{"compound": "half-Heusler TiCoSb", "space_group": "F-43m", "method": "GGA-PBEsol", "remark": "without LO-TO splitting", "highest zone-center phonon [cm⁻¹]": 264, "observed": "highest zone-centre phonon = 264 cm⁻¹ (half-Heusler, 300 K, Raman spectroscopy)"}
{"compound": "Ni4Au", "space_group": "R-3m", "system": "at 4 GPa", "method": "GGA-PBEsol", "remark": "without LO-TO splitting", "highest zone-center phonon [cm⁻¹]": 305}
{"compound": "paraelectric barium aluminate", "system": "+1.5% uniaxial strain along [1-100], other dimensions held", "method": "r2SCAN meta-GGA", "remark": "without LO-TO splitting", "highest zone-center phonon [cm⁻¹]": 968}
{"compound": "LiYSeTe", "space_group": "P3m1", "method": "GGA-PBEsol", "remark": "without LO-TO splitting", "highest zone-center phonon [cm⁻¹]": 347}
{"compound": "magnesium sesquicarbide (Mg2C3)", "space_group": "Pnnm", "system": "-2.4% biaxial strain in the (001) plane", "method": "GGA-PBEsol", "remark": "without LO-TO splitting", "highest zone-center phonon [cm⁻¹]": 1772}
{"compound": "Ba2IrO4", "space_group": "I4/mmm", "system": "+1.2% shear strain between [100] and [001]", "method": "r2SCAN meta-GGA", "remark": "without LO-TO splitting", "highest zone-center phonon [cm⁻¹]": 551}
{"compound": "HgAl4Sb4S", "space_group": "R3m", "method": "GGA-PBEsol", "remark": "without LO-TO splitting", "highest zone-center phonon [cm⁻¹]": 435}
{"compound": "CdO", "space_group": "Fm-3m", "system": "-1.6% uniaxial strain along [001]", "method": "r2SCAN meta-GGA", "remark": "without LO-TO splitting", "highest zone-center phonon [cm⁻¹]": 309, "observed": "unstrained CdO (rocksalt, Fm-3m): highest zone-centre phonon = 262 cm⁻¹ (infrared measurements)"}
{"compound": "YCuTe2", "space_group": "P3m1", "method": "HSE06 hybrid DFT", "remark": "without LO-TO splitting", "highest zone-center phonon [cm⁻¹]": 185}
{"compound": "InSnBi", "space_group": "F-43m", "method": "PET-OMAD-S (machine-learned potential)", "remark": "without LO-TO splitting", "highest zone-center phonon [cm⁻¹]": 103}
{"compound": "Cu2InAlSe4", "space_group": "I-42m", "method": "PET-OMat-S (machine-learned potential)", "remark": "without LO-TO splitting", "highest zone-center phonon [cm⁻¹]": 351}
{"compound": "ThO2", "space_group": "Fm-3m", "system": "at 12 GPa", "method": "GGA-PBEsol", "remark": "without LO-TO splitting", "highest zone-center phonon [cm⁻¹]": 487, "observed": "ThO2 (Fm-3m): highest zone-centre phonon = 466 cm⁻¹ (by Raman spectroscopy, on a single crystal)"}